DFT results

Compound; Space group; Case; Method; Calculated band gap [eV]; experiment
InGaN2; P-4m2; -; GGA-PBE; 0.37; In0.5Ga0.5N (alloy, wurtzite, P63mc): band gap 1.75 eV (film, 295 K, optical absorption)
TiNbAlC; P-6m2; -; GGA-PBE; 0.00; -
antifluorite Na2Te; -; biaxially strained by -2.4% in the (001) plane, cell otherwise fixed; GLLB-SC; 4.65; -
BaAlSiH; P3m1; -; HSE06@PBE; 1.11; -
AlBN2; P3m1; -; AM05; 4.06; -
Sc4Se3N; Pm-3m; -; r2SCAN meta-GGA; 0.00; -
CsCl-type SrCd; -; -; RPBE; 0.00; -
SrGaSiH; P3m1; on the lattice of BaGaSiH; GW (G0W0@LDA); 0.92; -
wurtzite ZnO; -; +2% [0001] uniaxial strain, lateral dimensions fixed; GW (G0W0@PBE); 1.73; unstrained ZnO (P63mc): band gap 3.4 eV
Ga2AlN3; I-4m2; -; r2SCAN meta-GGA; 2.90; Ga2AlN3 (alloy, P63mc): band gap 4.09 eV (film, photoluminescence peak)
antifluorite Li2Se; Fm-3m; -; GGA-PBE; 2.98; -
cubic GaAs; -; biaxially strained by +4.5% in the (001) plane, cell otherwise fixed; PBE+D3(BJ); 0.00; unstrained GaAs (cubic, F-43m): band gap 1.42 eV (direct)
ZrO2; P4_2/nmc; at 7.5 GPa; SCAN; 4.59; ZrO2 (tetragonal, P42/nmc) at ambient pressure: band gap 5.78 eV (direct)
rock-salt LiF; -; ε_biax = +0.5% in the (111) plane; GW (G0W0@PBE); 13.43; unstrained LiF (Fm-3m): band gap 14.2 eV
B3N2As; I-4m2; -; GFN1-xTB (tight binding); 3.18; -
Li2ZrN2; P-3m1; uniaxial strain ε = +1% along [11-20]; GGA-PBE; 1.77; -